a (100)-oriented Hg₄CdTe₅ surface (Imm2, orthorhombic) (slab thickness = 4.6 Å) was studied in r2SCAN, where its electron affinity χ equals 3.6 eV. A hafnium dopant on a vanadium site (Hf_V) in palmierite-type V₂Ba₃O₈ (1 out of 4) was studied in r2SCAN (remark: doubtful), where its ΔE_sub equals 2.1 eV. Au substituting for Cu in delafossite YCuO2 (R-3m) (1 in 7) was studied in r²SCAN+rVV10, where its ΔE_sub equals 0.6 eV. Within r²SCAN-L, a silicon dopant on an arsenic site (SiAs) in Pd₅ScAs (P4/mmm, tetragonal) (1 out of 4) is found to have a mean density of states in a window of roughly ±0.4 eV centred on EF of 0.233 states/eV per atom. Within HISS, a (110)-oriented V₂Y₂O₇ surface (C2/m, monoclinic) (slab thickness = 10.7 Å) is found to have a largest single-site spin moment (m_max) of 1.472 μ_B. A neutral Al-on-Pd antisite in Ca2Pt3PdAl4 (P-4m2) (40-atom cell) was studied in r2SCAN, where its mean density of states in a window of roughly ±0.4 eV centred on EF equals 0.454 states/eV per atom. Within HISS, a (100)-oriented Tl₂CaBr₄ surface (C2/m, monoclinic) (slab thickness = 12.2 Å) is found to have an electron affinity χ of 2.5 eV. a (100)-oriented CoYSb₂ surface (P4/nmm, tetragonal) (slab thickness = 8.5 Å) was studied in optB88-vdW, where its E_vac − EF equals 3.9 eV. Within SevenNet-l3i5+D3(BJ) (machine-learned potential), Ga₂In₂Te₃S₃ (Cm, monoclinic) is found to have a mean atomic volume of 27 Å³ per atom. Within rVV10, PtS₂Cl₂ (C2/m, monoclinic) is found to have a wavenumber of the lowest-lying optical phonon at the Brillouin zone centre (negative if imaginary) of 90.19 cm^-1. A neutral Al-on-Y antisite (next to 5 Al, 6 Y and 4 Zn) in Y3Zn2Al3 (Cmcm) (48-atom cell) was studied in r2SCAN, where its mean outward relaxation of the nearest neighbours around the defect equals -0.025 Å and its largest displacement of a host atom equals 0.148 Å. ZrTbSb (I4/mmm, tetragonal) was studied in PBEsol, where its mean density of states in a window of roughly ±0.2 eV centred on EF equals 3.211 states/eV per atom, its spin polarization near EF equals -74.91 % and its largest single-site spin moment (m_max) equals 5.958 μ_B. As measured, it has an ordered moment of 5.6 μB (powder, for Tb, 2 K, neutron diffraction). Within SevenNet-l3i5 (machine-learned potential), NbVO₄ (C2/m, monoclinic) is found to have a mean atomic volume of 13 Å³ per atom. A sheet of MnNb2S6 (C2/m) (1 layer) was studied in r²SCAN+rVV10 (remark: not the ground state), where its average distance from each atom to its closest neighbor equals 2.372 Å, its distance between the outermost atomic planes equals 3.622 Å, its unit-cell parameter a equals 3.296 Å and its b-axis lattice constant equals 17.88 Å. Mn substituting for In in CsCl-type RhIn (Pm-3m) (1 in 16) was studied in PBEsol, where its mean density of states in a window of roughly ±0.4 eV centred on EF equals 0.472 states/eV per atom, its spin polarization near EF equals -0.12 %, its total spin magnetic moment of the cell equals 4.64 μ_B and its largest single-site spin moment (m_max) equals 3.927 μ_B. Within HSE06, a (010)-oriented Ga₂ZnBa₈ surface (C2/m, monoclinic) (slab thickness = 8.6 Å) is found to have a mean density of states in a window of roughly ±0.2 eV centred on EF of 1.064 states/eV per atom. Within optB88-vdW, a tellurium dopant on a selenium site (TeSe) (site 1 of 4) in TaZr₂TiSe₈ (C2/m, monoclinic) (1 out of 16) is found to have a ΔE_sub of 0.7 eV. Within PBEsol, a (100)-oriented CaSr₆Ba₂ surface (C2/m, monoclinic) (slab thickness = 12.6 Å) is found to have an E_vac − EF of 2.5 eV. Sr substituting for W in delta-WN (P-6m2) (1 in 18) was studied in PBEsol, where its mean density of states in a window of roughly ±0.4 eV centred on EF equals 0.398 states/eV per atom. Al substituting for Co in La3CoBi (R-3m) (1 in 7) was studied in r2SCAN, where its mean density of states in a window of roughly ±0.4 eV centred on EF equals 0.836 states/eV per atom. Within TM, In substituting for Co in TaCo2 (Fd-3m) (1 in 16) (remark: doubtful) is found to have a total spin magnetic moment of the cell of 2.51 μ_B. Ga₄Zr₄TiHf (P4/m, tetragonal) was studied in PBEsol, where its net magnetic moment μ equals 0.1 μ_B/atom. Within r²SCAN+D3(BJ), a free-standing 2D crystal of OsO₂Cl₂ (I4/mmm, tetragonal) (1 layer thick) (remark: doubtful) is found to have a mean density of states in a window of roughly ±0.2 eV centred on EF of 0.601 states/eV per atom, a spin polarization near EF of -47.49 % and a largest single-site spin moment (m_max) of 0.428 μ_B. Within MVS, a free-standing 2D crystal of 1T-NbTe₂ (P3̄m1, trigonal) (4-layer) is found to have an E_vac − EF of 4.9 eV.